GFN1-xTB (tight binding) gives Ga₄AsP₂Bi in P4̄2m a volume of 26 Å³/atom.
PET-MAD-S 1.6 (machine-learned potential) predicts that the V(Sc)⁰ defect (next to 7 Ir, 1 Pt and 6 Sc) in Sc₆Ir₅Pt in Cmmm (36-atom cell, from the pure elements) has a defect formation energy of 3.9 eV.
HSE predicts that the Sr(Pb) defect in NaAuPbTe₂ in P1̄ (1 in 6) has a calculated widest gap near the Fermi level of 1.764 eV and a calculated gap between filled and empty levels of 1.764 eV.
HSE predicts that Co2B in I4/mcm has a density of states within about 0.2 eV of the Fermi level of 0.223 states/eV per atom, a spin polarisation near the Fermi level of -17.73 % and a largest spin moment on one atom of 1.666 μB. When it is measured, the ordered moment is 0.8 μB (tetragonal CuAl2-type, for Co).
HSE predicts that the (10-11) surface of A-type Y2O3 in P-3m1 (16.6 Å film) has an ionization energy of 2.5 eV.
DFT-LDA predicts that Ti₂TaVO₈ in Imm2 has a density of states within about 0.4 eV of the Fermi level of 0.395 states/eV per atom, a spin polarisation near the Fermi level of 70.04 % and a largest spin moment on one atom of 1.454 μB.
rev-vdW-DF2 predicts that an ultrathin sheet of Sn₄PtS₅Se₅ in Cm (1 layer) (remark: doubtful) has an ionization energy of 6.1 eV.
DFT-LDA gives Ca₂MgAg₄Al₃ in P4̄m2 a density of states within about 0.4 eV of the Fermi level of 0.484 states/eV per atom.
SOGGA gives a (100) film of RhAs (about 11 Å thick, with P for the outermost As) a work function of 5.1 eV.
PET-OMat-S (machine-learned potential) predicts that the Ir(Pt) defect in Ca₂RhPt₃ in R3̄m (1 in 12) has a substitution energy of 0.7 eV.
HSE predicts that In₂GaAl₂As₅ in C2/m (remark: doubtful: it includes the strain energy of another functional's geometry) has an energy of formation of -0.1 eV/atom.
rigid-ion Morse (force field) predicts that Ca₂MgO₃ (001) in Immm (9.8 Å film) has a surface energy of 1.5 J/m2.